Q: What does DFT-r2SCAN give for C₂₀H₈Cl₄N₂ in P2₁/c (at 3 GPa)?
A: The computed smallest direct gap is 0.394 eV.

Q: What does LMBJ give for Al₆As₆GaN in Cm (+1.2% uniaxial strain along [100])?
A: The computed smallest direct gap is 1.026 eV.

Q: What does DFT-HSE06 give for UO3 in P6/mmm?
A: The computed smallest direct gap is 1.837 eV and the median energy of the optical transitions is 5.103 eV.
In the lab, UO3 (P21) shows a band gap of 2.17 eV (experimental value quoted from Idriss).

Q: What does HSE06+D3(BJ) give for carbon ditelluride (CTe₂) in P4₂/mnm (at 1.5 GPa)?
A: The computed smallest direct gap is 1.712 eV and the hole mass (harmonic mean over directions) is 0.341 m_e.

Q: What does sX-LDA give for AlAs₂B₄P₃ in R3m?
A: The computed smallest direct gap is 2.065 eV.

Q: What does DFT-HSE06 give for MgGa2SSe3 in P1 (-1% uniaxial strain along [001])?
A: The computed smallest direct gap is 3.089 eV, the energy relative to the unstrained cell is 0.426 meV/atom and the uniaxial stress, positive in tension is -0.534 GPa.

Q: What does DFT-HSE06 give for Ag3Cd2AsO6 in C2/m?
A: The computed smallest direct gap is 1.429 eV.

Q: What does DFT-HSE06 give for Ga₄GePb₄S₁₂ in P4̄2₁c (+3.6% biaxial strain in the (001) plane, other dimensions held)?
A: The computed smallest direct gap is 3.482 eV, the energy relative to the unstrained cell is 11.50 meV/atom and the mean in-plane stress, positive in tension is 1.868 GPa.
In experiments on unstrained Ga4GePb4S12 (tetragonal, P-421c), the band gap is 2.35 eV (approximate).